| Crystal | Space group | Functional | Remark | Result | experiment |
|---|---|---|---|---|---|
| BaLa2In2Se7 | Pbam | rev-vdW-DF2 | - | a 12.130 Å; cell parameter along the b axis 12.936 Å; c-axis lattice parameter 4.209 Å | - |
| CsTa3O12Se2 | P-3m1 | rev-vdW-DF2 | - | a 5.579 Å; c-axis lattice parameter 10.492 Å | a = 5.515, c = 10.571 Å (293 K, diffraction) |
| SnTl2S3 | C2/m | PBE+D3 | D3 may have made this false | a 23.278 Å; cell parameter along the b axis 3.901 Å; c-axis lattice parameter 7.461 Å; β 95.39 ° | - |
| Rb2In2Te6O16 | P-1 | HSE06+D3 | - | a 5.736 Å; cell parameter along the b axis 7.518 Å; c-axis lattice parameter 11.052 Å; unit-cell parameter α 79.42 °; β 89.42 °; unit cell angle ∠(a, b) 70.23 ° | - |
| AlB2-type TaB2 | P6/mmm | r²SCAN-L | - | a 3.090 Å; c-axis lattice parameter 3.334 Å | a = 3.098, c = 3.227 Å (AlB2 type) |
| Ni3S2 | R32 | optB88-vdW | - | a 5.744 Å; c-axis lattice parameter 7.112 Å | a = 5.747, c = 7.135 Å (diffraction) |
| permingeatite (Cu3SbSe4) | - | optB88-vdW | - | a 5.725 Å; c-axis lattice parameter 11.428 Å | a = 5.654, c = 11.256 Å (298 K) |
| PtAs2 | Pa-3 | rev-vdW-DF2 | - | a 6.034 Å | a = 5.95 Å (C2 (pyrite type), diffraction) |
| chalcopyrite InCuSe2 | - | PBE0 | - | a 5.822 Å; c-axis lattice parameter 11.715 Å | a = 5.785, c = 11.57 Å (chalcopyrite, 298 K) |
| Ca2Ge | Pnma | vdW-DF2 | - | a 7.810 Å; cell parameter along the b axis 4.894 Å; c-axis lattice parameter 9.130 Å | a = 7.734, b = 4.834, c = 9.069 Å (diffraction, on the paper's own axes) |
| marcasite-type RuAs2 | Pnnm | PBE0 | - | a 5.408 Å; cell parameter along the b axis 6.179 Å; c-axis lattice parameter 2.966 Å | a = 5.41, b = 6.17 Å (on the paper's own axes) |
| YbCl2 | Pbca | HSE06+D3 | - | a 6.619 Å; cell parameter along the b axis 12.921 Å; c-axis lattice parameter 6.904 Å | a = 6.7, b = 13.18, c = 6.96 Å (diffraction, on the paper's own axes) |